Calculated properties

CsKH2S2 in Pm (-2% biaxial strain in the (100) plane) was studied in evGW@r²SCAN, where its calculated smallest direct gap equals 6.426 eV.

Within GW (G₀W₀@r²SCAN), ordered AlSe0.5S0.5 in P2/m, monoclinic is found to have a calculated smallest direct gap of 2.869 eV.

Within HSEsol, cesium hydrogen sulfide in R3m, rhombohedral is found to have a calculated smallest direct gap of 4.087 eV.

Within GW (G₀W₀@r²SCAN), hafnium disulphide in R-3m, rhombohedral (+1% uniaxial strain along [0001]) is found to have a calculated smallest direct gap of 3.381 eV.

Within HSE06, LiY2AuO2Te2 in P-4m2, tetragonal (on the lattice of LiLa2AuO2Te2) is found to have a calculated smallest direct gap of 1.731 eV.

TiPtSi in F-43m (+1% biaxial strain in the (001) plane, other dimensions held) was studied in HLE17, where its calculated smallest direct gap equals 1.425 eV.

Within r²SCAN, Cs2KZrOH5 in I4mm, tetragonal (-1% uniaxial strain along [100]) is found to have a calculated smallest direct gap of 2.878 eV.

ZrTiHf2O8 in Immm (on the lattice of ZrTiGe2O8) was studied in B1WC, where its calculated smallest direct gap equals 4.606 eV.

PbZn3S4 in P-43m, cubic was studied in GW (G₀W₀@HSE06), where its calculated smallest direct gap equals 2.931 eV.

Within PBEsol+D3, Mg3CdO4 in Pmmm (+1.5% uniaxial strain along [100], other dimensions held) is found to have a calculated smallest direct gap of 2.619 eV.

Within HSE06+D3(BJ), indium(II) sulfide in C2/m, monoclinic is found to have a calculated smallest direct gap of 1.495 eV. In experiments on InS (Pnnm), the smallest direct gap is 2.45 eV (single crystal, 290 K, electroreflectance).

Within r²SCAN+rVV10, wurtzite magnesium selenide in P63mc, hexagonal (+1.5% biaxial strain in the (11-20) plane, other dimensions held) is found to have a calculated smallest direct gap of 3.213 eV. Experiment gives unstrained MgSe (zincblende, F-43m) a band gap of 4.0 eV.

Within DD-r²SCANH, TlAuI2 in C2/m, monoclinic (-1% uniaxial strain along [001]) is found to have a calculated smallest direct gap of 3.586 eV.

Within HSEsol, zirconium oxide in C2/m, monoclinic is found to have a calculated smallest direct gap of 6.042 eV. As measured, ZrO2 (monoclinic, P21/c) has a smallest direct gap of 5.3 eV (electron energy loss spectroscopy).

Fr2TlInCl6 in Fm-3m, cubic was studied in HLE16, where its calculated smallest direct gap equals 3.829 eV.

Al3PSb2 in P3m1, trigonal (+1.6% uniaxial strain along [0001], other dimensions held) was studied in HSE06, where its calculated smallest direct gap equals 0.875 eV.

ordered Ga0.5In0.5S in R3m, rhombohedral (on the lattice of ScInS2) was studied in PBEsol+SOC (remark: doubtful: a control may not isolate what it is meant to, or may not be quite as described), where its calculated smallest direct gap equals 0.609 eV.

RbIF in I4/mmm (on the lattice of CsIF) was studied in DD-RSH-CAM, where its calculated smallest direct gap equals 4.797 eV.

Within HSE06, CdHgSeTe in Pmm2, orthorhombic is found to have a calculated smallest direct gap of 0.517 eV.

MgCd2S3 in P-3m1, trigonal was studied in HSE06, where its calculated smallest direct gap equals 2.515 eV.

2H-carborundum in P63mc, hexagonal was studied in DD-RSH-CAM, where its calculated smallest direct gap equals 5.382 eV. In the lab, SiC (cubic, F-43m) shows a smallest direct gap of 6.0 eV (300 K).

Within PBEsol+D3(BJ), zinc silicon nitride in R-3m, rhombohedral (+0.8% uniaxial strain along [0001]) is found to have a calculated smallest direct gap of 3.012 eV.

SnTiO3 in P21/m was studied in HSE06, where its calculated smallest direct gap equals 3.275 eV.

Within r²SCANh, Cs4KCuO2Se in P4/mmm, tetragonal is found to have a calculated smallest direct gap of 1.833 eV.